PBEsol gives Bi2InN3 (space group No. 164) a theoretical band gap of 0.0 eV.

PW91 gives Ta2O5 (space group Cm) a theoretical band gap of 3.2 eV. In the lab, Ta2O5 (phase not stated) shows a band gap of 4.0 eV.

HSE06@PBE gives fluorite-type SrF2 a theoretical band gap of 9.1 eV.

rev-vdW-DF2 gives Cu2CdSnO4 (space group No. 107) (under an applied pressure of 5 GPa) a theoretical band gap of 0.0 eV.

PBE0@PBE predicts that SnGeN2 (space group Ima2) (+3% biaxial strain in the (010) plane) has a theoretical band gap of 2.2 eV.

LDA predicts that paramelaconite (Cu4O3) ((001) biaxial strain, ε = +2.4%) has a theoretical band gap of 0.0 eV. In experiments on Cu4O3 (I41/amd), the band gap is 1.5 eV (film, optical absorption).

PBEsol+D3 gives Mg3H4O5 (space group No. 164) (-1% [1-100] uniaxial strain) a theoretical band gap of 4.2 eV.

PBE0 predicts that YScSi2O7 (space group No. 5) has a theoretical band gap of 7.5 eV.

LDA predicts that Ge4SSe2Te (space group No. 6) ((001) biaxial strain, ε = +2%) has a theoretical band gap of 0.7 eV.

LDA gives β-NaFeO2-type MgSiN2 ((010) biaxial strain, ε = +2%) a theoretical band gap of 4.0 eV. In the lab, unstrained MgSiN2 (wurtzite-type superstructure, orthorhombic, Pna21) shows a band gap of 5.6 eV (powder, X-ray absorption and emission spectroscopy).

HSE06 predicts that 2H-SiC (space group No. 186) (initialized in the wurtzite phase) has a theoretical band gap of 3.2 eV. In the lab, it shows a band gap of 3.2 eV (2H).

r²SCAN predicts that FeO (space group No. 131) (remark: not the ground state) has a theoretical band gap of 0.0 eV.